DFT results

Q: What does PET-OMat-S (machine-learned potential) give for ordered Cd0.5Hg0.5S0.75Se0.25 (space group P3m1, trigonal) (+2% equibiaxial strain in (10-10), other strain components zero) (remark: without LO-TO splitting)?
A: The highest zone-center phonon is 256 cm-1.

Task: estimate the PBE result for an atomically thin sheet of GeSb2Te4 (remark: without LO-TO splitting).
Answer: highest zone-center phonon 182 cm-1

Task: estimate the SevenNet-0 (machine-learned potential) result for InGaAlAs3 (space group P3m1) (-0.75% uniaxial strain along [11-20]) (remark: without LO-TO splitting).
Answer: highest zone-center phonon 289 cm-1

Q: What does PBEsol give for ordered NaCl0.5Br0.5 (space group R-3m, rhombohedral) (remark: without LO-TO splitting)?
A: The highest zone-center phonon is 208 cm-1.

Q: What does optB88-vdW give for L10 NiZn (-1% strain applied along the [110] axis) (remark: without LO-TO splitting)?
A: The highest zone-center phonon is 257 cm-1.

Task: estimate the PBEsol result for GaVO4 (space group Cmmm, orthorhombic) (remark: without LO-TO splitting).
Answer: highest zone-center phonon 794 cm-1

Q: What does PET-OMat-S (machine-learned potential) give for AgIrCo2 (space group P4/mmm) (remark: without LO-TO splitting)?
A: The highest zone-center phonon is 221 cm-1.

Q: What does PET-MAD-S 1.6 (machine-learned potential) give for Pb3C2Ge (space group I-4m2, tetragonal) (remark: without LO-TO splitting)?
A: The highest zone-center phonon is 614 cm-1.

Q: What does PBEsol give for AuInAs2 (space group P4/mmm, tetragonal) (remark: without LO-TO splitting)?
A: The highest zone-center phonon is 176 cm-1.

Q: What does PET-OMAD-S+D3(BJ) (machine-learned potential) give for Sb2Te3 (space group R-3m, rhombohedral) (+0.75% strain applied along the [11-20] axis) (remark: without LO-TO splitting)?
A: The highest zone-center phonon is 162 cm-1.
As measured, unstrained Sb2Te3 (rhombohedral layered tetradymite type, R-3m) has a highest zone-centre phonon of 165.3 cm⁻¹ (single crystal, 300 K, Raman spectroscopy).

Task: estimate the MACE-MPA-0 (machine-learned potential) result for TiWO5 (space group Pmn21, orthorhombic) (remark: without LO-TO splitting).
Answer: highest zone-center phonon 880 cm-1

Task: estimate the PET-MAD-S 1.6 (machine-learned potential) result for ZnN4H8Br2 (space group C2/m, monoclinic) (remark: without LO-TO splitting).
Answer: highest zone-center phonon 3377 cm-1

Q: What does r²SCAN give for ordered YSc1.5Ga0.5N3 (space group C2/m, monoclinic) (remark: without LO-TO splitting)?
A: The highest zone-center phonon is 626 cm-1.

Q: What does PET-OMat-S (machine-learned potential) give for CoCuAl (space group F-43m, cubic) (remark: without LO-TO splitting)?
A: The highest zone-center phonon is 299 cm-1.

Task: estimate the r²SCAN result for rutile-type SiO2 (remark: without LO-TO splitting).
Answer: highest zone-center phonon 957 cm-1
Experimentally, it has a highest zone-centre phonon of 967 cm⁻¹ (rutile (stishovite), Raman scattering).

Q: What does PBEsol give for zinc blende InN ((001)-plane biaxial strain: -2%) (remark: without LO-TO splitting)?
A: The highest zone-center phonon is 481 cm-1.
As measured, InN (F-43m) has a highest zone-centre phonon of 457 cm⁻¹ (film, Raman scattering).

Q: What does PET-OMAD-S (machine-learned potential) give for ZnSiSb2 (space group R3m, rhombohedral) (remark: without LO-TO splitting)?
A: The highest zone-center phonon is 359 cm-1.

Q: What does PET-OMAD-S+D3(BJ) (machine-learned potential) give for ordered Sn0.2Si0.8C (space group P3m1, trigonal) (remark: without LO-TO splitting)?
A: The highest zone-center phonon is 918 cm-1.

Task: estimate the PBE result for AlBN2 (space group P3m1, trigonal) (remark: without LO-TO splitting).
Answer: highest zone-center phonon 1003 cm-1

Task: estimate the PET-OMat-S (machine-learned potential) result for Au4Cu5Sn3 (space group P3m1, trigonal) (remark: without LO-TO splitting).
Answer: highest zone-center phonon 150 cm-1

Task: estimate the PET-OMAD-S (machine-learned potential) result for Ca2ZnO2Cl2 (space group I4/mmm) (at 5 GPa) (remark: without LO-TO splitting).
Answer: highest zone-center phonon 646 cm-1

Task: estimate the PBEsol result for InLiZnS2 (space group I-4m2, tetragonal) (remark: without LO-TO splitting).
Answer: highest zone-center phonon 436 cm-1

Task: estimate the MACE-MPA-0 (machine-learned potential) result for ordered SrHf0.5Zr0.5O3 (space group Amm2, orthorhombic) (remark: without LO-TO splitting).
Answer: highest zone-center phonon 783 cm-1

Task: estimate the PBEsol result for hexagonal MoP (+2.4% equibiaxial strain in (0001), other strain components zero) (remark: without LO-TO splitting).
Answer: highest zone-center phonon 388 cm-1
Experimentally, unstrained MoP (P-6m2) has a highest zone-centre phonon of 409 cm⁻¹ (single crystal, Raman at room temperature).